Simulation summary

We ran PBE on RuNbO4 (Cmmm) (at 10 GPa) and found that its lattice constant a is 6.469 angstrom, its lattice constant b is 6.559 angstrom, its lattice parameter c is 3.098 angstrom, its ρ is 6.518 g/cm^3, its average nearest-neighbour interatomic distance is 1.989 angstrom and its shortest O nearest-neighbour distance is 1.979 angstrom.
Measurements on MnTe (Fm-3m) at ambient pressure find a volume of 26.73 Å³/atom (diffraction). When MnTe (P63/mmc) (at 2 GPa) is calculated with PBEsol, the atomic volume is 20 A^3/atom.
We ran PBEsol on CoNi2Cu2 intermetallic (R3m) (-1% biaxial strain in the (0001) plane) and found that its density of states N(E) averaged over approximately E_F ± 0.2 eV is 0.940 states/eV per atom, its spin polarization P close to the Fermi level is -51.87 %, its largest local spin magnetic moment μ_spin is 1.565 μ_B, its total energy per atom referenced to zero strain is 2.993 meV/atom and its mean in-plane stress σ_∥ (positive = tensile) is -4.495 GPa.
We ran Stillinger-Weber (force field) on wurtzite GaN (P63mc) (+3% biaxial strain in the (11-20) plane) and found that its lowest optical phonon frequency at Γ (imaginary shown as negative) is 169.1 cm^-1.
When the strontium vanadium oxide Sr5V4O15 (P-3m1) is calculated with PBE+U, the formation energy from the elements is -2.9 eV atom⁻¹.
Experimentally, SrSi2 (P4132) has a Debye temperature of 380 K (polycrystal, from elastic constants, quoted from Hashimoto et al.). We ran PBE on SrSi2 (P4132) and found that its elastic Debye temperature θ_D is 352.4 K.
In the lab, ScN (Fm-3m) shows a band gap of 0.9 eV. When h-ScN (P63/mmc) is calculated with B3LYP, the calculated band gap E_g is 1.9 eV.
When MgSnGe2N4 (Cm) (-1.2% biaxial strain in the (001) plane) is calculated with PBEsol, the d_max from N to its first coordination shell is 2.054 angstrom and the relative change in the (001) interplanar spacing is 0.789 %.
We ran PBE on the molybdenum niobium nitride MoNbN2 (P4/mmm) and found that its atomic volume is 11 A^3/atom.
We ran PET-OMat-S+D3(BJ) (machine-learned potential) on lithium metagermanate (Li2GeO3) (Cmc21) (+0.5% biaxial strain in the (010) plane) and found that its total energy per atom referenced to zero strain is 0.241 meV/atom and its mean in-plane stress σ_∥ (positive = tensile) is 0.728 GPa.
When Ge3Hf3N8 (P-6) (-1% biaxial strain in the (0001) plane) is calculated with TPSS, the electron band mass is 0.31 m_e.
When CdSnS3 (R3m) (+1.5% uniaxial strain along [1-100]) is calculated with PBE+D3, the density of states N(E) averaged over approximately E_F ± 0.2 eV is 0.229 states/eV per atom.
When the scandium iron tin carbide ScFe5Sn2C2 (I4/mmm) is calculated with PBE (remark: not the ground state), the ρ is 7.497 g/cm^3, the average nearest-neighbour interatomic distance is 2.156 angstrom, the lattice constant a is 5.565 angstrom, the lattice parameter c is 8.378 angstrom and the average of the 2 shortest interatomic distances from the Fe site is 1.969 angstrom.
When TiV (Pm-3m) is calculated with PET-MAD-S 1.6 (machine-learned potential), the atomic volume is 15 A^3/atom.
When ordered Sn0.5Ge0.5O2 (I-4) (on the lattice of SnSiO4) is calculated with r2SCAN, the electron band mass is 0.48 m_e.
We ran PBEsol on Zn4SSe3 (P4/mmm) and found that its formation energy from the elements is -0.4 eV atom⁻¹.
We ran MACE-MPA-0 (machine-learned potential) on RuCoAl2 intermetallic (P4mm) and found that its formation energy from the elements is -0.6 eV atom⁻¹.
As measured, WN (hexagonal, P-6m2) has a density of 15940 kg/m³. When tungsten mononitride (WN) (P63mc) is calculated with r2SCAN, the lattice constant a is 2.903 angstrom, the lattice parameter c is 6.443 angstrom, the ρ is 13.97 g/cm^3, the average nearest-neighbour interatomic distance is 1.998 angstrom and the smallest separation between any tungsten atom and another atom is 1.998 angstrom.
We ran r2SCAN+D3(BJ) on the titanium tantalum niobium nitride TiTaNb2N4 (P3m1) (-1.5% biaxial strain in the (0001) plane) and found that its atomic volume is 10 A^3/atom.
In experiments on Se (P3121), the band gap is 1.8 eV (298 K). We ran WC on selenium (Se) (P3121) and found that its calculated band gap E_g is 0.4 eV.
We ran r2SCANh on ordered InSe0.5S0.5 (R3m) and found that its calculated lowest direct band-gap energy E_dir is 1.376 eV.
We ran r2SCAN on Ti5SiN8 (F-43m) (+1% biaxial strain in the (001) plane) and found that its atomic volume is 11 A^3/atom.
When Na2Si2Se5 (Cmcm) (-0.75% biaxial strain in the (100) plane) is calculated with HSE06@PBE, the calculated band gap E_g is 3.5 eV.
When the magnesium cadmium zinc oxide Mg2CdZnO4 (Pm) (-2% biaxial strain in the (001) plane) is calculated with SevenNet-l3i5 (machine-learned potential), the total energy per atom referenced to zero strain is 4.802 meV/atom and the mean in-plane stress σ_∥ (positive = tensile) is -2.849 GPa.
When B5NP4 (Cm) (-2% uniaxial strain along [010]) is calculated with PET-OMat-S (machine-learned potential), the atomic volume is 10 A^3/atom.
When W3VCN3 (Cm) (on the lattice of TaW3CN3) is calculated with PBEsol, the density of states N(E) averaged over approximately E_F ± 0.2 eV is 0.695 states/eV per atom.
We ran PBEsol on the silver indium gallium selenide Ag2InGaSe4 (I-4) and found that its atomic volume is 26 A^3/atom.
When ordered Mg0.75Cd0.25O (Pm-3m) (-1% biaxial strain in the (001) plane) is calculated with r2SCAN, the calculated band gap E_g is 1.8 eV.
When ordered Sn0.5Ge0.25Si0.25 (P-4m2) is calculated with PBEsol (remark: doubtful: the k-mesh, or the interpolation on it, may be too coarse; without LO-TO splitting), the highest-frequency Γ mode without LO–TO splitting is 322 cm^-1.
When Ba2LaNbO6 (C2/m) is calculated with PBE, the bulk modulus B is 119 GPa.
In experiments on RbAuBr3 (C2/m), the volume is 33.93 Å³/atom (diffraction). When the rubidium gold bromide RbAuBr3 (C2/m) is calculated with PW91, the atomic volume is 36 A^3/atom.
When ordered Ta0.4Nb0.6N (R-3m) is calculated with PET-MAD-S 1.6 (machine-learned potential) (remark: without LO-TO splitting), the highest-frequency Γ mode without LO–TO splitting is 560 cm^-1.